Computed values

Q: What does r2SCAN+rVV10 give for Pb2Y7Bi6CdTe24 in R3m?
A: The density is 6.56 g/cm³, the energy above competing phases is 86 meV/atom, the cohesive energy is 3.66 eV/atom and the states at Fermi level is 0.48 per eV per atom.

Q: What does r2SCAN give for copper iron disulfide in P-4m2?
A: The volume is 18.0 Å³ per atom.
In the lab, CuFeS2 (P-4m2) shows a volume of 18.03 Å³/atom (diffraction).

Task: estimate the r2SCAN result for a FeNi2Zn(1 0 0) slab in I4/mmm.
Answer: work function 4.66 eV

Q: What does r2SCAN give for Co3SeS5 in P21?
A: The bulk modulus is 111 GPa.